## C10H12O8 (#2), P = 4 GPa
r²SCAN+D3(BJ) results
mean atomic volume: 8.0 A^3/atom
experiment: C10H12O8 (P-1) at ambient pressure: volume 9.75 Å³/atom (110 K, diffraction)

## Ga2TeS (P-6m2), P3m1 order with 0% unlike pairs
evGW0@r²SCAN results
calculated energy band gap: 1.73 eV

## NiCr5Nb6 (#71), uniaxial strain ∥ [001]: -1.2%
r2SCAN meta-GGA results
electronic density of states near the Fermi level (within about 0.4 eV): 0.903 states/eV per atom
strain energy per atom: 0.797 meV atom⁻¹
uniaxial stress σ (positive in tension): -1.712 GPa

## Bi2O2Se (#139), [001], [100] shear strain component = +1.5%
HISS+SOC results
calculated energy band gap: 1.16 eV

## NbTaPdTe6 (#8)
r²SCAN+rVV10 results
average of the 4 shortest interatomic distances from the Pd site: 2.630 Å

## MnLa2CdO6 (#146), R3 ordering, 43% unlike pairs
HSE06 hybrid DFT results
calculated energy band gap: 3.66 eV

## FeSn2Te2F2 (#115)
HSE06 hybrid DFT results
remark: doubtful: the cell isn't fully relaxed
formation enthalpy: -1.01 eV/atom

## LaPtPdAl2 (P4/nmm)
WC results
remark: doubtful: it includes the strain energy of another functional's geometry
formation enthalpy: -1.00 eV/atom

## W6TaTi2 (#12)
WC results
calculated energy band gap: 0.00 eV

## Ag2Zn2AlGaTe6 (P1)
GGA-PBEsol results
isotropic shear modulus μ (Hill approximation): 19.24 GPa
Hill Young's modulus EH: 51.06 GPa
polycrystalline Poisson's ratio ν (Hill average): 0.327
longitudinal sound speed in the polycrystalline material: 3.618 km/s
polycrystalline transverse sound velocity: 1.834 km/s

## Ga4N3P (#8)
r2SCAN meta-GGA results
lattice parameter a: 12.43 Å
lattice parameter b: 3.357 Å
unit cell dimension c: 5.808 Å
mass density: 5.440 g/cm^3
⟨dNN⟩: 2.013 Å
angle β between the conventional lattice vectors a and c: 117.6 °

## Al2Cd2Te5 (#164)
r²SCAN+D3(BJ) results
hole effective mass (harmonic mean over directions): 0.503 m₀

## Al3Zr2Hf2 (#191), under biaxial strain of -1% in the (0001) plane
N12 results
electronic density of states near the Fermi level (within about 0.2 eV): 0.520 states/eV per atom
strain energy per atom: 3.465 meV atom⁻¹
mean in-plane stress (negative in compression): -2.638 GPa

## PdK2Te2 (#36)
MACE-MPA-0 (machine-learned potential) results
remark: without LO-TO splitting
ω_max(Γ): 182 1/cm

## Y2Pt4MgGa (P-3m1)
PET-OMat-S (machine-learned potential) results
remark: without LO-TO splitting
ω_max(Γ): 297 1/cm

## Al2AuAg7Sb (#8)
r2SCAN meta-GGA results
mean atomic volume: 17.7 A^3/atom

## VTe3 (Cmcm), at 2 GPa
rev-vdW-DF2 results
mean atomic volume: 23.6 A^3/atom

## Zr2Y2O7 (#12)
GGA-PBEsol results
calculated energy band gap: 4.39 eV

## VKCs2Br6 (#225)
GGA-PBEsol results
calculated energy band gap: 0.00 eV

## Co2RhAl (P4/mmm)
MACE-MPA-0 (machine-learned potential) results
mean atomic volume: 12.5 A^3/atom

## SbAs3S4Te2 (#8), cell parameters taken from SbGa3S4Te2
GGA-PBEsol results
electron effective mass: 0.57 m₀

## Pt3NiSr2Si4 (#115)
GGA-PBEsol results
elastic stiffness coefficient c33: 177.4 GPa
elastic stiffness coefficient c44: 61.21 GPa
polycrystalline Poisson's ratio ν (Hill average): 0.343
longitudinal sound speed in the polycrystalline material: 4.553 km/s
polycrystalline transverse sound velocity: 2.227 km/s
Debye temperature (elastic): 286.6 K

## UPSe (P4/nmm), +0.8% uniaxial strain along [001]
MACE-MPA-0 (machine-learned potential) results
strain energy per atom: 0.330 meV atom⁻¹
uniaxial stress σ (positive in tension): 0.641 GPa

## Ni10AlGaAs2 (I4/mmm)
BEEF-vdW results
remark: doubtful: the average over energy may be far from the value at the Fermi level itself, and can even change the other way
electronic density of states near the Fermi level (within about 0.4 eV): 0.462 states/eV per atom